First-principles data

Calculations on a 2D sheet of rhombohedral germanium selenide (2L) with HSE06@PBE (remark: doubtful) yield an ionization potential of 5.8 eV. As measured, GeSe (orthorhombic (GeS-type, Pnma)) has an ionisation energy of 5.47 eV (photoemission).
With HSE06@PBE, we obtain for a sheet of SnPtS4 [P2/m] (3 layers) an ionization potential of 6.5 eV.
Calculations on a (10-10)-oriented surface of wurtzite cadmium telluride [P6_3mc] (film thickness 4.0 Å) with r²SCAN+D4 yield an ionization potential of 5.6 eV. As measured, CdTe (F-43m) has an ionisation energy of 5.9 eV (sum of gap and electron affinity).
With RPBE, we obtain for the (001) surface of Ag2CO3 [P21/m] (5.0 Å film) an ionization potential of 5.6 eV.
Calculations on a (11-20)-oriented surface of PdBeF6 [R-3] (film thickness 9.6 Å) with DFT (PBE) yield an ionization potential of 9.4 eV.
With DFT (PBE), we obtain for a (110)-oriented surface of chalcopyrite lithium gallium telluride (film thickness 9.1 Å) an ionization potential of 5.6 eV.
Calculations on a (010)-oriented surface of Ta2O5 (tantalum pentoxide) [Cmmm] (film thickness 6.6 Å) with DFT (PBE) yield an ionization potential of 5.6 eV.
Calculations on a sheet of 1T-HfSe2 [P-3m1] (4 layers) with PBE+D3(BJ) yield an ionization potential of 5.4 eV.